Computed values

| Compound | Space group | System | Functional | V/N [Å³ per atom] | observed |
|---|---|---|---|---|---|
| CsClO₄ | I4₁/amd, No. 141 | - | PBE0 | 19 | CsClO4 (F-43m): volume = 21.01 Å³/atom (diffraction) |
| Heusler Ni₂MnGe | Fm3̄m, No. 225 | - | r2SCAN+rVV10 | 12 | - |
| Li7Fe6O13 | P1 | - | HSE06 | 9 | - |
| HfNi₃Be₂ | Imma, No. 74 | - | r2SCAN | 11 | - |
| Tl2Fe2Mo2O13 | P312 | - | r2SCAN | 15 | - |
| Na2Ga2Se3 | C2/m | - | r2SCAN | 24 | - |
| Cs₂TlBiBr₆ | C2/m, No. 12 | - | r2SCAN | 42 | - |
| HfIr | Cmcm, No. 63 | - | PBE | 18 | - |
| LuOsBeSi₂ | I4̄m2, No. 119 | - | PBE | 15 | - |
| FeCrF₆ | R3̄, No. 148 | - | PBE0 | 13 | - |
| As₈S₁₆ | P4, No. 75 | - | r2SCAN+D4 | 36 | - |
| PbBiTe₄ | P3̄m1, No. 164 | - | r2SCAN+rVV10 | 34 | - |
| Cs₆RbPdTe₂ | P1, No. 1 | - | PBE | 61 | - |
| LuScFe6B4 | P6/mmm | - | r2SCAN | 11 | - |
| KTiF₄ | P4/mmm, No. 123 | - | r2SCAN+rVV10 | 16 | - |
| NaMg₂PBr₂ | R3̄m, No. 166 | - | r2SCAN+rVV10 | 25 | - |
| Y(CO₃)(OH)·H₂O | P2₁, No. 4 | - | r2SCAN+rVV10 | 10 | - |
| Bi3SbTe3 | R3m | - | r2SCAN+rVV10 | 34 | - |
| Ca₃CdCr₈O₁₆ | P4̄m2, No. 115 | - | r2SCAN+U | 12 | - |
| PbS₂O₇ | C2/c, No. 15 | - | PBE | 18 | - |
| CsCl-type SmRh | - | - | PBE | 21 | volume = 20.78 Å³/atom (diffraction) |
| TlMnTe₂ | R3m, No. 160 | - | r2SCAN | 29 | - |
| Pb₂Sb₂Te₅ | P3̄m1, No. 164 | - | r2SCAN+rVV10 | 33 | - |
| Al(HF2)F2 | R3 | - | r2SCAN | 13 | - |
| SnTaSe₂ | P6₃/mmc, No. 194 | - | HSEsol | 23 | - |
| La₃AcN₂Te₃ | Cm, No. 8 | - | r2SCANh | 30 | - |
| β1-Ni₃Si | - | treated as non-magnetic | r2SCAN | 10 | - |
| Ca₂PbI₆ | P4₂/m, No. 84 | - | r2SCAN | 60 | - |
| Hf₆SnSi₂ | P6̄, No. 174 | treated as non-magnetic | r2SCAN | 20 | - |
| Co₂PdNb₄Se₁₂ | C2/m, No. 12 | - | r2SCAN+rVV10 | 21 | - |
| YCoB₄ | Imma, No. 74 | - | r2SCAN | 10 | - |
| ZrVF₆ | Fm3̄m, No. 225 | - | r2SCAN+U | 17 | volume = 16.74 Å³/atom (diffraction) |